Crystal & Symmetry & System & Functional & Result & experimental value \\
\hline
B2 MnAu & Pm-3m & - & PBE & density 12.78 g/cm^3; mean distance to the closest neighbouring atom 2.770 Å; length of lattice vector a 3.199 Å; average Au-site bond length (8 nearest neighbors) 2.770 Å & a = 3.255 Å (β, CsCl type) \\
ReNbS2Se2 & P3m1 & - & PBE+D3(BJ) & density 7.315 g/cm^3; mean distance to the closest neighbouring atom 2.467 Å; length of lattice vector a 3.320 Å; c-axis lattice parameter 11.92 Å; average Nb-site bond length (6 nearest neighbors) 2.519 Å & - \\
Ga3P2As & P3m1 & - & PBE & density 4.399 g/cm^3; mean distance to the closest neighbouring atom 2.399 Å; length of lattice vector a 3.948 Å; c-axis lattice parameter 9.675 Å; average Ga-site bond length (4 nearest neighbors) 2.419 Å & - \\
Pt-Au-Cu-Sn compound Pt3Au2CuSn6 & P-3m1 & - & PBE & density 11.26 g/cm^3; mean distance to the closest neighbouring atom 2.747 Å; length of lattice vector a 4.238 Å; average Pt-site bond length (8 nearest neighbors) 2.773 Å & - \\
AlB5Sb6 & Amm2 & - & PBE+D3(BJ) & density 4.891 g/cm^3; mean distance to the closest neighbouring atom 2.185 Å; length of lattice vector a 7.179 Å; lattice parameter b 3.810 Å; c-axis lattice parameter 20.15 Å; d_avg (Sb site to first-shell neighbours) 2.180 Å & - \\
ordered In0.75Al0.25As & Cm & Cm configuration, 46% heteroatomic pairs & PBE & density 4.986 g/cm^3; mean distance to the closest neighbouring atom 2.571 Å; length of lattice vector a 14.87 Å; lattice parameter b 8.581 Å; c-axis lattice parameter 7.434 Å; lattice angle β of the conventional cell 109.5 degrees & - \\
ordered HfSi0.75Ge0.25 & P2/m & - & PBEsol & density 10.47 g/cm^3; mean distance to the closest neighbouring atom 2.707 Å; length of lattice vector a 4.694 Å; lattice parameter b 3.870 Å; c-axis lattice parameter 7.627 Å; lattice angle β of the conventional cell 94.50 degrees & - \\
VZr & Pm-3m & +1.2% uniaxial strain along [001] & PBEsol & density 6.446 g/cm^3; mean distance to the closest neighbouring atom 2.876 Å; smallest first-neighbour distance of vanadium 2.876 Å; largest V–ligand distance in the first coordination shell 2.876 Å; avg. transverse strain εT -0.446 % & - \\
4H-carborundum & P63mc & initial symmetry P63mc, configuration 2 & PBE & density 3.172 g/cm^3; mean distance to the closest neighbouring atom 1.894 Å; length of lattice vector a 3.094 Å; c-axis lattice parameter 10.13 Å; minimum Si–neighbor distance d_min 1.893 Å & density 3.22 g/cm³ (4H, 298 K, from lattice parameters), a = 3.073, c = 10.053 Å (4H, 300 K, X-ray diffraction) \\
HgCd2S2Se & Imm2 & - & PBE & density 5.700 g/cm^3; mean distance to the closest neighbouring atom 2.599 Å; length of lattice vector a 4.277 Å; lattice parameter b 4.280 Å; c-axis lattice parameter 18.09 Å; average Hg-site bond length (4 nearest neighbors) 2.649 Å & - \\
WHfS3Se & P3m1 & - & PBE+D3(BJ) & density 7.480 g/cm^3; mean distance to the closest neighbouring atom 2.499 Å; length of lattice vector a 3.360 Å; c-axis lattice parameter 12.21 Å; average Hf-site bond length (6 nearest neighbors) 2.518 Å & - \\
zirconium(IV) silicate & P2 & - & PBE & density 2.701 g/cm^3; mean distance to the closest neighbouring atom 1.723 Å; length of lattice vector a 6.128 Å; lattice parameter b 5.641 Å; c-axis lattice parameter 9.780 Å; lattice angle β of the conventional cell 90.55 degrees & ZrSiO4 (zircon, I41/amd): density 4.7 g/cm³ (mineral) \\
Cd5S2Se2Te & R3m & - & PBEsol & density 5.419 g/cm^3; mean distance to the closest neighbouring atom 2.596 Å; length of lattice vector a 4.289 Å; c-axis lattice parameter 52.61 Å; average Cd-site bond length (4 nearest neighbors) 2.632 Å & - \\
YAl7N8 & P4/mmm & - & PBEsol & density 4.347 g/cm^3; mean distance to the closest neighbouring atom 1.975 Å; length of lattice vector a 3.013 Å; c-axis lattice parameter 16.40 Å; average Al-site bond length (6 nearest neighbors) 2.090 Å & - \\
Ni & Im-3m & - & PBEsol & density 9.311 g/cm^3; mean distance to the closest neighbouring atom 2.387 Å; length of lattice vector a 2.756 Å; minimum Ni–neighbor distance d_min 2.387 Å & Ni (bcc, Im-3m): a = 2.82 Å (film, for GaAs(001), epitaxial on GaAs(001), grown at 170 K); Ni (cubic close-packed, Fm-3m): density 8.902 g/cm³ (298 K) \\
MgSn3O4 (magnesium tin oxide) & Pmm2 & - & r²SCAN+D3(BJ) & density 5.394 g/cm^3; mean distance to the closest neighbouring atom 2.093 Å; length of lattice vector a 3.777 Å; lattice parameter b 7.600 Å; c-axis lattice parameter 4.767 Å; average Mg-site bond length (4 nearest neighbors) 1.995 Å & - \\
Li-Pd-Ga compound LiPdGa6 & P4/mmm & - & PBE & density 5.845 g/cm^3; mean distance to the closest neighbouring atom 2.630 Å; length of lattice vector a 4.085 Å; c-axis lattice parameter 9.054 Å; average Li-site bond length (16 nearest neighbors) 3.351 Å & - \\
L10 iron platinum & - & - & PBEsol & density 15.56 g/cm^3; mean distance to the closest neighbouring atom 2.657 Å; length of lattice vector a 2.683 Å; c-axis lattice parameter 3.721 Å; average Fe-site bond length (12 nearest neighbors) 2.666 Å & a = 2.722, c = 3.7 Å (diffraction); FePt (tetraferroplatinum, P4/mmm): density 15.07 g/cm³ \\
Al2NP & Amm2 & - & PBE+D3(BJ) & density 2.889 g/cm^3; mean distance to the closest neighbouring atom 1.961 Å; c-axis lattice parameter 5.810 Å; d_avg (Al site to first-shell neighbours) 1.900 Å & - \\
Ti3AlN & Pm-3m & +3% uniaxial strain along [110] & PBE & density 4.328 g/cm^3; mean distance to the closest neighbouring atom 2.227 Å; smallest first-neighbour distance of aluminum 2.892 Å; largest Al–ligand distance in the first coordination shell 3.006 Å; avg. transverse strain εT -1.129 % & - \\
Cu2ScAlO4 (copper scandium aluminum oxide) & P-3m1 & - & PBE & density 4.687 g/cm^3; mean distance to the closest neighbouring atom 1.900 Å; length of lattice vector a 3.063 Å; c-axis lattice parameter 11.47 Å; average Sc-site bond length (6 nearest neighbors) 2.080 Å & - \\
Sn3SSeTe & C2 & C2 configuration, 71% heteroatomic pairs & PBE & density 5.670 g/cm^3; mean distance to the closest neighbouring atom 2.880 Å; length of lattice vector a 7.462 Å; lattice parameter b 13.25 Å; c-axis lattice parameter 7.504 Å; lattice angle β of the conventional cell 110.1 degrees & - \\
In2ZnSiO6 & I4/m & - & LDA & density 6.952 g/cm^3; mean distance to the closest neighbouring atom 1.852 Å; length of lattice vector a 5.323 Å; c-axis lattice parameter 7.066 Å; average Zn-site bond length (6 nearest neighbors) 2.049 Å & - \\
ZrMg2GeO6 & R3 & - & PBE & density 4.721 g/cm^3; mean distance to the closest neighbouring atom 1.971 Å; length of lattice vector a 5.203 Å; c-axis lattice parameter 13.89 Å; average Zr-site bond length (6 nearest neighbors) 2.130 Å & - \\